Task: estimate the rVV10 result for NbW5 (Cmmm, #65) (at 6 GPa).
Answer: N(E) within ~0.2 eV of EF 0.405 states/eV per atom

Q: What does PBE give for open-framework Si (Si24) (Cmcm) (at 6 GPa)?
A: The directional harmonic mean hole mass ⟨1/mh*⟩⁻¹ is 0.301 m_0.
When Si (Fd-3m) at ambient pressure is measured, the hole mass is 0.5 m_e (density-of-states).

Q: What does LDA give for B2 nickel monoaluminide (-1.6% (111) biaxial strain)?
A: The mean atomic volume is 11.1 Å³ per atom.
In experiments on unstrained NiAl (Pm-3m), the volume is 11.96 Å³/atom (diffraction).

Q: What does PET-OMAD-S (machine-learned potential) give for ordered Sn0.2Ge0.1Si0.7 (R3m, #160)?
A: The VRH shear modulus G is 35.15 GPa, the Young's modulus (Voigt–Reuss–Hill average) is 90.45 GPa, the stiffness matrix element C11 is 123.1 GPa, the stiffness matrix element C12 is 46.72 GPa, the stiffness matrix element C13 is 39.58 GPa and the stiffness matrix element C33 is 137.7 GPa.

Q: What does GW (G0W0 from PBE) give for ordered AlP0.5As0.5 (R3m, #160) (at 4 GPa)?
A: The theoretical bandgap energy is 2.01 eV.

Q: What does PBE+D3(BJ) give for InSbSeTe2 (R3m, #160) (-0.75% uniaxial strain parallel to [1-100])?
A: The strain energy is 0.277 meV per atom and the σ_uniaxial (tensile > 0) is -0.409 GPa.

Q: What does PBEsol give for half-Heusler NiSiTi (+0.8% uniaxial strain parallel to [111])?
A: The mean atomic volume is 14.1 Å³ per atom.
In the lab, unstrained NiSiTi (Pnma) shows a volume of 13.19 Å³/atom (diffraction).

Q: What does r2SCAN+rVV10 give for wurtzite aluminum arsenide?
A: The mean atomic volume is 22.7 Å³ per atom.
Experiment gives AlAs (F-43m) a volume of 22.67 Å³/atom (diffraction).

Task: estimate the HSE06@PBE result for HfS2Se2Sn (P3m1, #156) (+2% (0001) biaxial strain).
Answer: theoretical bandgap energy 1.05 eV

Task: estimate the PBEsol result for orthorhombic barium titanate (-1.5% uniaxial strain parallel to [001]).
Answer: lowest zone-center optical phonon frequency (negative if imaginary) -144.9 1/cm, ⟨ε∞⟩ 6.219 and isotropically averaged refractive index n(λ → ∞) 2.494
Experimentally, unstrained BaTiO3 (P4mm) has an electronic permittivity of 5.4. Experimentally, unstrained BaTiO3 (orthorhombic, Amm2) has a refractive index of 2.395 (at 589 nm, least principal value).

Q: What does HSE06 give for AlGa2O6Sc (R3, #146)?
A: The theoretical bandgap energy is 5.55 eV.

Q: What does CHGNet 0.3.0+D3(BJ) (machine-learned potential) give for cubic perovskite potassium nickel trifluoride (+0.8% (001) biaxial strain)?
A: The mean atomic volume is 13.2 Å³ per atom.

Q: What does MACE-MPA-0 (machine-learned potential) give for NaCl-type yttrium monoselenide (+2.4% (001) biaxial strain)?
A: The lowest zone-center optical phonon frequency (negative if imaginary) is 145.0 1/cm.

Q: What does PBE+D3(BJ) give for ordered GaTe0.5Se0.5 (P3m1, #156)?
A: The ΔE relative to the P-6m2 ordered structure (30% unlike pairs) is 0.199 meV per atom.

Q: What does mBJ give for LiInO2 (lithium indium oxide) (I41/amd, #141) (+1.2% (100) biaxial strain)?
A: The theoretical bandgap energy is 3.65 eV.
In the lab, unstrained LiInO2 (tetragonal, I41/amd) shows a band gap of 4.0 eV (powder, UV-vis diffuse reflectance).

Task: estimate the PET-MAD-S 1.6 (machine-learned potential) result for Cs2CuInI6 (Fm-3m).
Answer: mean atomic volume 39.5 Å³ per atom

Q: What does PBE give for MnSnTe3 (R3, #146)?
A: The cell length a is 7.348 Å, the length of lattice vector c is 18.60 Å, the D_calc is 6.372 g/cc and the mean nearest-neighbour distance is 2.771 Å.

Task: estimate the r2SCAN result for rock-salt VN (Fm-3m).
Answer: mean atomic volume 8.7 Å³ per atom
Measurements on it find a volume of 8.79 Å³/atom (diffraction).

Q: What does PBE give for As2KMnRu (I-4m2, #119)?
A: The net magnetic moment μ is 0.47 μ_B/atom.

Task: estimate the PBE0 result for Pb3GeSe4 (Pm-3m) (on the lattice of Ba3GeSe4).
Answer: theoretical bandgap energy 1.59 eV

Q: What does PBE0 give for AlSb (F-43m)?
A: The theoretical bandgap energy is 2.36 eV.
Experiment gives AlSb (F-43m) a band gap of 1.65 eV (300 K).

Task: estimate the PBE result for AlIn2PbSr2 (P3m1, #156) (+2.4% uniaxial strain parallel to [1-100]).
Answer: cell length a 5.068 Å, D_calc 5.735 g/cc, mean nearest-neighbour distance 3.116 Å, shortest Pb–neighbor distance in the first coordination shell 3.073 Å, maximum first-shell Pb–neighbour separation r_max 3.425 Å and avg. transverse strain εT -1.094 %

Task: estimate the PBEsol result for FeIP (Pmn21, #31) (uniaxial strain ∥ [010]: +2%, transverse dimensions constant) (remark: without LO-TO splitting).
Answer: highest phonon wavenumber at q = 0 (without LO–TO splitting) 393 1/cm

Task: estimate the SevenNet-0 (machine-learned potential) result for Ni2PdPt (C2/m, #12) (-3% biaxial (001) strain at constant perpendicular cell length).
Answer: strain energy 39.53 meV per atom and average in-plane stress (tensile positive) -17.09 GPa